First-principles data

| formula | symmetry | system | theory | result | measured |
|---|---|---|---|---|---|
| FeCo3Ni3 | P6_3/m | (0001) in-plane biaxial strain of -1.2% | HSE06 | calculated energy band gap 0.0 eV | - |
| HfTiGe | P4/nmm | (110) in-plane biaxial strain of +1% | r2SCAN | unit-cell edge length a 3.802 Å; unit-cell edge length c 7.416 Å; theoretical density 9.266 g/cm^3; mean nearest-neighbour distance 2.716 Å; smallest first-neighbour distance of hafnium 2.761 Å; maximum first-shell Hf–neighbour separation r_max 2.813 Å | - |
| Sn8Si7C | R3m | at 4 GPa | HSE12 | calculated energy band gap 0.0 eV | - |
| Na3P (trisodium phosphide) | Pm-3m | - | WC | B0 14 GPa | Na3P (hexagonal Na3As-type, P63/mmc): bulk modulus = 26.5 GPa (powder, 300 K, XRD pressure-volume data) |
| HfTiFe3P2 | R3m | - | PBEsol | calculated direct band gap 0.877 eV | - |
| AmBr2 (americium(II) bromide) | P2_1/c | - | HISS | magnetic moment 2.3 Bohr magnetons per atom | - |
| Ga4Al2AsSb5 | C2 | +1% biaxial strain in the (001) plane | r2SCAN | V/N 28 Å³ per atom | - |
| Hf2OCl5 | I4/mmm | +2% biaxial strain in the (001) plane, other dimensions held | HSE06 | electronic density of states near the Fermi level (within about 0.2 eV) 0.268 states/eV per atom | - |